Computed values

CuAu-type NiPt; PBE; magnetic moment: 0.5 μB per atom; vs measured: Ni0.5Pt0.5 (alloy, Fm-3m): saturation moment per atom 0.22 μB (average moment per atom)
NaCl-type BaO, gap: G0W0, wavelength: 589, thickness: 500; r2SCAN with independent particles and G0W0's gap, at 589 nm; refractive index at 589 nm, if that lies below the direct gap: 1.92; birefringence at 589 nm, if that lies below the direct gap: 0.000
Li5MnO6 [P-3, no. 147]; r2SCAN+U; volume: 9 Å³ per atom
ZrTe3I2O18 [P-3, no. 147]; r2SCAN; magnetic moment: 0.0 μB per atom
CsHgOF [P21/m]; HSE06; calculated least direct gap: 3.99 eV; density: 5.23 g/cm³; energy above competing phases: 70 meV/atom
Ti3FeB5 [P-3m1]; r2SCAN; formation energy: -0.9 eV per atom
LiCd2InTe4 [I-42m, no. 121]; r2SCAN+rVV10; magnetic moment: 0.0 μB per atom
NaAg3HfTe4 [P-43m, no. 215]; r2SCAN+rVV10; density: 6.00 g/cm³; energy above competing phases: 42 meV/atom; cohesive energy: 3.56 eV/atom